Q: What does MEAM (force field) give for Mn [Im-3m, No. 229] (at 6 gigapascals)?
A: The V/N is 12.0 Å^3/atom.
Experimentally, Mn (I-43m) at ambient pressure has a volume of 12.20 Å³/atom (diffraction).

Task: estimate the GGA-PBEsol result for ordered GaP₀.₈As₀.₂ [R3m, No. 160] (uniaxially strained by -1.6% along [1-100]).
Answer: average Poisson strain 0.377 %

Q: What does GGA-PBE give for Mg2HfZrO6 [P4/mmm]?
A: The theoretical smallest direct gap is 1.112 eV.

Q: What does SevenNet-l3i5 (machine-learned potential) give for Pb₂HfNbO₆ [P4mm, No. 99]?
A: The E − E(P4/mmm) is 7.79 meV/atom.

Task: estimate the GGA-PBEsol result for rock-salt FeO ((111)-plane biaxial strain: +1.6%).
Answer: total magnetic moment per atom 2.00 μB/atom

Q: What does GGA-PBE give for Sr₃Ti₂NbO₉ [P4/mmm, No. 123]?
A: The mean density of states in a window of roughly ±0.4 eV centred on EF is 0.183 states/eV per atom.

Q: What does PBE+D3(BJ) give for monoclinic TaTe₂ [C2/m, No. 12] ((001)-plane biaxial strain: +2.4%)?
A: The V/N is 26.2 Å^3/atom.
As measured, unstrained TaTe2 (C2/m) has a volume of 26.32 Å³/atom (diffraction).

Q: What does WC+U give for NaCoO₂ [Pmmn, No. 59]?
A: The total magnetic moment per atom is 0.87 μB/atom.

Q: What does optB86b-vdW give for a 2D sheet of Bi₃SbTe₆?
A: The electron affinity is 4.64 eV.

Q: What does GGA-PBEsol give for rhombohedral BiAlO3 [R3c] (remark: doubtful)?
A: The hole effective mass mh* harmonically averaged over directions is 1.534 m_0.

Task: estimate the GGA-PBE result for cubic perovskite BaTiO₃ (at 3 gigapascals).
Answer: V/N 12.9 Å^3/atom
Experiment gives BaTiO3 (Pm-3m) at ambient pressure a volume of 12.86 Å³/atom (diffraction).

Task: estimate the GLLB-SC result for ordered GeS₀.₅Se₀.₂₅Te₀.₂₅ [Pm, No. 6] ((001)-plane biaxial strain: +3%).
Answer: hole effective mass mh* harmonically averaged over directions 1.675 m_0

Task: estimate the AM05 result for InAlO₃ [R3c, No. 161].
Answer: effective mass of electrons 0.29 m_0

Task: estimate the MACE-MPA-0 (machine-learned potential) result for 2H-CuGaO₂.
Answer: frequency of the lowest Γ-point optical mode (negative values denote imaginary frequencies) 46.87 1/cm

Q: What does GGA-PBE give for ordered PbZr₀.₅Ti₀.₅O₃ [P4/mmm, No. 123]?
A: The formation energy per atom is -2.37 eV per atom.

Task: estimate the r²SCAN result for Rb₂PbCl₆ [Fm-3m, No. 225].
Answer: Hill shear modulus 7.26 GPa, E_Hill 18.65 GPa, elastic modulus C11 21.05 GPa, elastic modulus C12 11.13 GPa and elastic modulus C44 9.37 GPa